Calculated properties

- AgHg$_2$InSe$_4$ [I$\bar{4}$2m, no. 121], (001) in-plane biaxial strain of -3%: PET-MAD-S 1.6 (machine-learned potential) (remark: without LO-TO splitting) ω$_{max}$(Γ) 199 cm⁻¹
- OsOI2 [Immm]: rVV10 (remark: without LO-TO splitting) ω$_{max}$(Γ) 737 cm⁻¹
- wurtzite zinc monosulfide [P6$_3$mc, no. 186], strained +2.25% in shear between [0001] and [11$\bar{2}$0]: DFT-PBEsol (remark: without LO-TO splitting) ω$_{max}$(Γ) 337 cm⁻¹ [measured: unstrained ZnS (F-43m): highest zone-centre phonon = 277.5 cm⁻¹ (16 K, Raman scattering)]
- Ag$_2$ZnSn [Cmmm, no. 65]: DFT-PBEsol (remark: without LO-TO splitting) ω$_{max}$(Γ) 164 cm⁻¹
- indium monobismuthide (InBi) [P4/nmm, no. 129], (001) in-plane biaxial strain of +0.8%: hybrid DFT (HSE06) (remark: without LO-TO splitting) ω$_{max}$(Γ) 126 cm⁻¹
- ScMnAsO [P4/nmm, no. 129], +1% equibiaxial strain in (001), other strain components zero: DFT-PBEsol (remark: without LO-TO splitting) ω$_{max}$(Γ) 538 cm⁻¹
- TaNbWCu [P4mm, no. 99]: SevenNet-0 (machine-learned potential) (remark: without LO-TO splitting) ω$_{max}$(Γ) 159 cm⁻¹
- AsSeCl [P3m1, no. 156], under 2 GPa pressure: HSE06+D3 (remark: without LO-TO splitting) ω$_{max}$(Γ) 297 cm⁻¹
- Cs2AcLaSeS3 [Pm]: DFT (r2SCAN) (remark: without LO-TO splitting) ω$_{max}$(Γ) 235 cm⁻¹
- AgHg$_2$ScSe$_4$ [I$\bar{4}$2m, no. 121], in the unit cell of AgHg$_2$AlSe$_4$: DFT (LDA) (remark: without LO-TO splitting) ω$_{max}$(Γ) 304 cm⁻¹
- Ba2HfZrO6 [Fm-3m]: DFT-PBEsol (remark: without LO-TO splitting) ω$_{max}$(Γ) 804 cm⁻¹
- CuGePTe [R3m, no. 160]: WC (remark: without LO-TO splitting) ω$_{max}$(Γ) 361 cm⁻¹
- Rb2Cs2OBr2 [I4/mmm]: MACE-MPA-0 (machine-learned potential) (remark: without LO-TO splitting) ω$_{max}$(Γ) 244 cm⁻¹
- MgCu$_2$S$_2$ [P$\bar{3}$m1, no. 164]: DFT (r2SCAN) (remark: without LO-TO splitting) ω$_{max}$(Γ) 316 cm⁻¹
- CaRh$_2$TlSi [I4mm, no. 107], under 5 GPa pressure: SevenNet-0 (machine-learned potential) (remark: without LO-TO splitting) ω$_{max}$(Γ) 366 cm⁻¹
- Sr$_3$SnSe$_4$ [Cmmm, no. 65]: PET-OMAD-S (machine-learned potential) (remark: without LO-TO splitting) ω$_{max}$(Γ) 162 cm⁻¹